First-principles data

According to vdW-DF-C09, Mg3ZnO4 (space group No. 12) has an electron effective mass m* of 0.30 m_e.
At the PET-OMAD-S (machine-learned potential) level, Ta3Nb2VN6 (space group No. 174) (uniaxially strained by -0.5% along [0001]) shows a mean atomic volume of 10.9 Å³ per atom.
According to MACE-MPA-0 (machine-learned potential), Zn3SSe2 (space group No. 119) (remark: without LO-TO splitting) has a top zone-centre optical mode of 276 cm⁻¹.
At the PBE level, AgIn3 (space group No. 65) shows a density of states N(E) averaged over approximately E_F ± 0.2 eV of 0.400 states/eV per atom and a Fermi velocity averaged over the Fermi surface of 11.26 10⁵ m/s.
When unstrained SiC (27-layer polytype, R3m) is measured, the volume is 10.34 Å³/atom (diffraction). According to GFN1-xTB (tight binding), 4H-SiC (space group P63mc) (+1.2% biaxial strain in the (0001) plane) has a mean atomic volume of 11.5 Å³ per atom.
At the PBEsol level, YScO3 (space group No. 161) shows a formation energy from the elements of -3.63 eV/atom.
At the r2SCAN level, CdHgZn2S4 (space group No. 156) (remark: doubtful) shows an average high-frequency dielectric constant of 6.141 and a n_∞ (orientational average) of 2.478.
According to PET-OMat-S (machine-learned potential), Ag3CuIn8 (space group No. 21) (uniaxial ε_[100] = -2.4%, ε_⊥ = 0) has a strain energy of 2.489 meV/atom and an axial stress under uniaxial loading (tensile positive) of -1.461 GPa.
At the PBEsol level, CoAgGe2 (space group Pmn21) (at 1.5 GPa) shows a lattice parameter a of 3.365 Å, a lattice parameter b of 5.779 Å, a lattice parameter c of 6.164 Å, a mass density of 8.647 g cm⁻³, an average nearest-neighbor distance of 2.401 Å and a distance from silver to the closest atom in its first coordination shell of 2.445 Å.
At the PBE level, WC-type NbN (space group No. 187) shows a lowest zone-center optical phonon frequency (negative if imaginary) of 504.0 cm⁻¹.
At the PET-OMAD-S (machine-learned potential) level, NbSiC2 (space group No. 156) (uniaxially strained by +2% along [11-20]) shows a mean atomic volume of 12.3 Å³ per atom.
At the PBEsol level, HgZn7Te8 (space group No. 6) (+3% biaxial (010) strain at constant perpendicular cell length) shows an electron effective mass m* of 0.05 m_e.
According to LDA, B2CS (space group No. 160) (pressure: 1.5 GPa) has a harmonic average of the effective mass of holes over crystal directions of 0.394 m_e.
According to LDA, LiO (space group No. 131) has a density of states N(E) averaged over approximately E_F ± 0.2 eV of 0.362 states/eV per atom and a Fermi velocity averaged over the Fermi surface of 4.693 10⁵ m/s.
At the PBE level, Fe2CoCu (space group No. 65) shows a density of states N(E) averaged over approximately E_F ± 0.2 eV of 0.797 states/eV per atom, a Fermi velocity averaged over the Fermi surface of 3.109 10⁵ m/s, a DOS spin polarization near E_F of -50.97 % and a highest spin magnetic moment among all atomic sites of 2.581 μ_B.
According to PBEsol, RuNi3Si2 (space group No. 164) (remark: doubtful: the average over energy may be far from the value at the Fermi level itself, and can even change the other way) has a density of states N(E) averaged over approximately E_F ± 0.2 eV of 0.589 states/eV per atom.
According to PET-OMAD-S (machine-learned potential), Ge8Se3Te5 (space group No. 8) has a mean atomic volume of 24.6 Å³ per atom.
At the PBE level, AlB2-type MgB2 (space group No. 191) (pressure: 6 GPa) shows a relative volume variation of -3.783 %.
In experiments on FeAs (Pnma), the volume is 13.82 Å³/atom (diffraction). According to SevenNet-l3i5 (machine-learned potential), MnP-type FeAs has a mean atomic volume of 13.5 Å³ per atom.
According to PBEsol, MgGeN2 (space group P3m1) (remark: doubtful) has a distance from nitrogen to the closest atom in its first coordination shell of 1.774 Å.
According to PBEsol, PtCu5Sn6 (space group No. 12) has a lattice parameter a of 12.43 Å, a lattice parameter b of 4.119 Å, a lattice parameter c of 8.719 Å, a mass density of 9.117 g cm⁻³, an average nearest-neighbor distance of 2.582 Å and an angle β between the conventional lattice vectors a and c of 90.42 °.
At the MACE-MPA-0 (machine-learned potential) level, FeCo2Ni (space group No. 123) shows a mean atomic volume of 11.3 Å³ per atom.
At the r2SCAN level, TlAlPAs (space group No. 156) shows a mean atomic volume of 25.0 Å³ per atom.
At the r2SCAN level, AlB2-type NbB2 (space group No. 191) (uniaxially strained by +2% along [0001]) shows a density of states N(E) averaged over approximately E_F ± 0.2 eV of 0.345 states/eV per atom, a Fermi velocity averaged over the Fermi surface of 8.449 10⁵ m/s, a strain energy of 4.036 meV/atom and an axial stress under uniaxial loading (tensile positive) of 6.570 GPa.
According to PBE, Cu2ScAlO4 (space group No. 12) (uniaxially strained by -0.5% along [010]) (remark: doubtful) has a harmonic average of the effective mass of holes over crystal directions of 1.226 m_e.
At the r2SCAN+rVV10 level, AlGa2N3 (space group No. 42) shows a formation energy from the elements of -0.58 eV/atom.
According to PBE+D3(BJ), SnPtS4 (space group P2/m) (-2% biaxial strain in the (001) plane) has a mean atomic volume of 19.4 Å³ per atom.
According to HSE06@PBE, Na5LiF6 (space group No. 164) has a computed direct gap E_g,dir of 8.363 eV.
According to PBE, CdZnTe2 (space group No. 156) ((0001)-plane biaxial strain: -1.6%) has a strain energy of 4.081 meV/atom and a mean biaxial stress (tension positive) of -1.263 GPa.
At the MACE-MPA-0 (machine-learned potential) level, CsCl-type FeAl (uniaxially strained by -2% along [001]) shows a strain energy of 2.120 meV/atom and an axial stress under uniaxial loading (tensile positive) of -3.120 GPa.
According to LDA, BaPbZr2O6 (space group Pmm2) (+1.5% biaxial strain in the (001) plane) has a lattice parameter a of 4.191 Å, a lattice parameter b of 8.374 Å, a lattice parameter c of 4.122 Å, a mass density of 7.150 g cm⁻³, an average nearest-neighbor distance of 2.180 Å and a distance from oxygen to the closest atom in its first coordination shell of 2.004 Å.
According to PBE, a sheet of SnSSe has a formation energy from the elements of -0.34 eV/atom.